Computed values

We ran PBEsol on Ag2HgGeO2Te2 (C2) and found that its mass per unit volume is 7.652 g/cm³, its mean NN distance is 2.181 Å, its a is 12.85 Å, its lattice parameter b is 5.688 Å, its c-axis lattice parameter is 4.768 Å and its conventional unit cell angle β is 104.9 °.

We ran r²SCAN+rVV10 on 2H-BaNiO3 (P63/mmc) and found that its V/N is 13.0 Å³ per atom. In experiments on it, the volume is 13.20 Å³/atom (diffraction).

We ran HISS on Pb on the Sn site in orthorhombic SnCdCu$_2$S$_2$Se$_2$ (Fmm2, No. 42) (1 of 4 replaced) and found that its computed highest occupied to lowest unoccupied eigenvalue gap is 1.129 eV.

We ran r²SCAN+rVV10 on a neutral S vacancy in MoSTe (P-6m2) (54-atom cell) (remark: doubtful: the moment doesn't fit the electron count, so bands are partly filled on this k-mesh) and found that its net spin magnetic moment per cell is 3.507 Bohr magnetons and its highest spin moment of any atom is 0.793 Bohr magnetons.

We ran r²SCAN+SOC on orthorhombic Mo$_2$W$_3$V$_3$ (Immm, No. 71) (remark: doubtful: it includes the strain energy of another functional's geometry) and found that its heat of formation is -0.09 eV atom⁻¹.

We ran PBEsol on hexagonal IrSr$_3$N$_3$(0001) surface (P6$_3$/m, No. 176) (10.5 Å slab) and found that its E$_{vac}$ − E$_F$ is 2.84 eV.

When Zn2SeO3 (Pn-3m) is calculated with r2SCAN (remark: doubtful: the cell and its end members may not have kept one structure), the formation energy referenced to the Fm$\bar{3}$m phases of ZnO$_2$ and ZnSe$_2$ is 158.1 meV atom⁻¹.

When the (110) surface of BaTiO3 (C2/c) (15.1 Å film) is calculated with r²SCAN+D3(BJ)-ATM, the E$_{vac}$ − E$_{VBM}$ is 5.69 eV.